Compound & Space group & System & Functional & Remark & Result & observed \\
\hline
GeI2 & R-3m & - & RS-DDH+SOC & - & theoretical band-gap energy 2.55 eV & GeI2 (P-3m1): band gap = 2.59 eV (optical measurement) \\
PdIn2 & Fm-3m & - & PBEsol & - & ΔHf -0.41 eV atom⁻¹ & - \\
W2Mo3N5 & P-6m2 & - & PBEsol & without LO-TO splitting & highest phonon wavenumber at q = 0 (without LO–TO splitting) 497 cm⁻¹ & - \\
Ba2SrNa & P4mm & - & optB88-vdW & - & mean atomic volume 52.6 Å^3/atom & - \\
ZrWVN2 & Cc & - & vdW-DF-cx & - & DOS near EF (about ±0.2 eV) 0.499 states/eV per atom & - \\
CdZn4S3Te2 & R3m & - & Stillinger-Weber (force field) & - & mean atomic volume 24.2 Å^3/atom & - \\
Nb2ZnCl6 & C2/m & - & r2SCAN+D3(BJ) & - & theoretical density 4.159 g/cm3; mean nearest-neighbour (NN) spacing 2.438 angstrom; a 13.86 angstrom; cell length b 3.350 angstrom; unit cell dimension c 8.459 angstrom; lattice angle β of the conventional cell 109.4 degrees & - \\
Au2InSnSb2 & R3m & - & HSE06 & - & single-crystal elastic constant C33 81.11 GPa; single-crystal elastic constant C44 9.60 GPa; Voigt-Reuss-Hill Poisson ratio ν_VRH 0.453; polycrystalline P-wave velocity 2.978 km/s; transverse acoustic velocity vT in polycrystalline form 0.871 km/s; θD from the mean sound velocity 100.5 K & - \\
ordered Cd0.25Hg0.75S & R3m & under 0.5 GPa & Stillinger-Weber (force field) & - & mean atomic volume 24.9 Å^3/atom & - \\
Zr2Co & I4/mcm & - & PBEsol & - & DOS near EF (about ±0.2 eV) 1.240 states/eV per atom & - \\
Pb3Sn2S2Se3 & R3m & -0.5% equibiaxial strain in (11-20) & r2SCAN & - & unit cell dimension c 52.56 angstrom; theoretical density 7.022 g/cm3; mean nearest-neighbour (NN) spacing 2.981 angstrom; shortest Se–neighbor distance in the first coordination shell 2.999 angstrom; distance from selenium to the furthest atom in its first coordination sphere 3.088 angstrom; strain perpendicular to the (11-20) plane -0.084 % & - \\
Al2GeSe & I-42d & - & PBEsol & without LO-TO splitting & highest phonon wavenumber at q = 0 (without LO–TO splitting) 386 cm⁻¹ & - \\
TiNb3C2N2 & P4/mmm & - & r2SCAN+SOC & - & mean atomic volume 10.7 Å^3/atom & - \\
Ge7C & Cm & - & LDA & without LO-TO splitting & highest phonon wavenumber at q = 0 (without LO–TO splitting) 632 cm⁻¹ & - \\
Cd3HgTl4Cl4 & I-42m & - & LDA & - & DOS near EF (about ±0.4 eV) 0.100 states/eV per atom & - \\
HfMo5 & P4/mmm & - & r2SCAN & - & DOS near EF (about ±0.2 eV) 0.491 states/eV per atom; intraband plasma frequency ωp (isotropic average) 6.205 eV; unscreened plasma energy in the basal plane 6.603 eV; c-axis Drude plasma frequency 5.320 eV; orientationally averaged ρλ figure of merit 9.823 10⁻¹⁶ Ω m²; product of resistivity and electron mean free path in the ab plane 8.799 10⁻¹⁶ Ω m² & - \\
CsRb3Sr2Ca2As4 & Fmm2 & at 1 GPa & PBEsol & doubtful & static relative permittivity 13.1 & - \\
SnAs & P63/mmc & - & M06-SX & doubtful & average vF 13.42 10⁵ m/s & - \\
CdZn4Se5 & R3m & - & HSE06 & - & theoretical band-gap energy 1.94 eV & Cd0.2Zn0.8Se (alloy, zincblende, F-43m): band gap = 2.37 eV (film, 300 K, spectroscopic ellipsometry) \\
AgAlTe2 & P-4m2 & - & r2SCAN & - & θD from the mean sound velocity 191.2 K & - \\
CsKCd2Cl4Br2 & I4/mmm & - & AM05 & doubtful & ε∞ (isotropic average) 3.612; n∞ (orientational average) 1.901; ne − no 0.067 & - \\
BaB2HfO6 & R-3 & - & HSE06 & - & theoretical lowest direct bandgap 6.550 eV & - \\
Ba2LaAu & P4/mmm & - & PBEsol & - & K0 22 GPa & - \\
LuNbO4 & P4/nbm & - & MACE-MPA-0+D3(BJ) (machine-learned potential) & - & ΔHf -3.34 eV atom⁻¹ & - \\